Computed values

| Compound | Symmetry | System | Functional | Remark | Result | experiment |
|---|---|---|---|---|---|---|
| Al2Ga3As4Sb | Cm | (010) facet, 4.1 Å thick film | PBEsol | - | surface energy 0.57 J/m² | - |
| VTi2O4 | Fdd2 | (100) facet, 11.8 Å thick film | PBEsol | - | density of states within about 0.2 eV of the Fermi level 0.512 states/eV per atom; spin polarisation near the Fermi level 5.25 %; largest spin moment on one atom 1.657 μB | - |
| ZnBaSe2 | P42/m | In substitutional on Zn (In_Zn), 1/8 substitution | HSE06 | - | lattice constant a 7.343 Å; lattice constant c 5.400 Å; mean distance from the doped site to its 6 nearest neighbours 2.751 Å; change in volume per atom 1.729 % | - |
| WP2 | C2/m | - | r²SCAN | - | lattice constant a 8.483 Å; lattice constant b 3.190 Å; lattice constant c 7.474 Å; density 9.252 g/cm³; mean distance to the nearest neighbour 2.386 Å; β of the conventional cell 119.3 ° | a = 8.49, b = 3.162, c = 7.456 Å (alpha, monoclinic OsGe2-type, single crystal, single-crystal X-ray diffraction, on the paper's own axes), density = 9.3 g/cm³ (α) |
| Zn2AuMg | I-4m2 | (100) facet, 8.1 Å thick film | HSEsol+SOC | - | calculated band gap 0.00 eV | - |
| D024 TiPd3 | P63/mmc | - | LDA | - | density of states within about 0.4 eV of the Fermi level 0.524 states/eV per atom | - |
| Pt4HfS4Se6 | C2/m | - | r2SCAN+D3(BJ) | - | calculated band gap 0.45 eV | - |
| UNI | P4/nmm | two-dimensional (2D) nanosheet, 2-layer | r2SCAN+D3(BJ) | doubtful | calculated band gap 0.00 eV | - |
| WPdP2 | P63/mmc | S substitutional on P (S_P), 1/16 substitution | r²SCAN | - | lattice constant a 3.406 Å; lattice constant c 12.09 Å; mean distance from the doped site to its 6 nearest neighbours 2.614 Å; change in volume per atom 0.383 % | - |
| NbAgCs2S4 | Fddd | (010) facet, 10.6 Å thick film | HISS+SOC | - | calculated band gap 2.81 eV | - |
| LaGa3 | P63/mmc | neutral La vacancy, 24-atom cell | PBEsol | - | density of states within about 0.4 eV of the Fermi level 0.435 states/eV per atom | - |
| Ru5Al6 | C2/m | Zn substituting for Al (13-fold site), 1 in 18 | HSE06 | - | substitution energy 1.83 eV | - |
| TiLiNaF6 | P312 | - | PBEsol | - | static permittivity 10.7 | - |
| GaAlTeS | P3m1 | - | DD-r2SCANH | - | calculated widest gap near the Fermi level 2.053 eV; calculated gap between filled and empty levels 2.053 eV | - |
| Ag6Al5 | Cm | neutral Ag vacancy (site 1 of 6), 33-atom cell | r²SCAN | - | density of states within about 0.4 eV of the Fermi level 0.302 states/eV per atom | - |
| GaIn3Se4 | P-1 | Cd substitutional on In (Cd_In) (site 3 of 3), 1/12 substitution | vdW-DF-C09 | doubtful: it includes the strain energy of another functional's geometry | substitution energy 0.68 eV | - |
| Ga4NiPd2Ca | R-3m | (10-10) facet, 3.6 Å thick film | HISS | - | calculated band gap 0.00 eV | - |
| TiBr2I | Cmcm | - | PBEsol+DMFT | - | largest lasting moment of a d shell in the paramagnet 0.644 μB; largest instantaneous moment of a d shell 1.487 μB | - |
| Mn10Ge3Si3 | P-62m | neutral Ge antisite on the Si site (Ge_Si), supercell of 32 atoms | PBEsol+DMFT | - | largest lasting moment of a d shell in the paramagnet 2.991 μB; largest instantaneous moment of a d shell 3.280 μB | - |
| CoRuZrSc | P4mm | - | PBEsol | - | density of states within about 0.2 eV of the Fermi level 0.442 states/eV per atom; mean Fermi velocity 3.437 10⁵ m/s; spin polarisation near the Fermi level -4.86 %; shear modulus (Hill average) 69.81 GPa; Young's modulus (Hill average) 182.5 GPa; elastic constant C11 290.0 GPa | - |
| BiAlSr2O6 | I4/m | neutral vacant Sr site (Va_Sr), 30-atom simulation cell, with respect to the elemental phases | SevenNet-0 (machine-learned potential) | - | defect formation energy 7.92 eV | - |
| FeSi | Pm-3m | In substitutional on Si (In_Si), 1/16 substitution | HSE06 | - | density of states within about 0.4 eV of the Fermi level 0.070 states/eV per atom | - |
| Mo3VNb | C2/c | W substitutional on Mo (W_Mo) (next to 7 Mo, 6 Nb and 1 V), 1/18 substitution | SOGGA | - | density of states within about 0.4 eV of the Fermi level 0.628 states/eV per atom | - |
| TlMgCsTe2 | C2/m | - | PBEsol+D3(BJ) | doubtful: it includes the strain energy of another functional's geometry | energy of formation -0.68 eV per atom | - |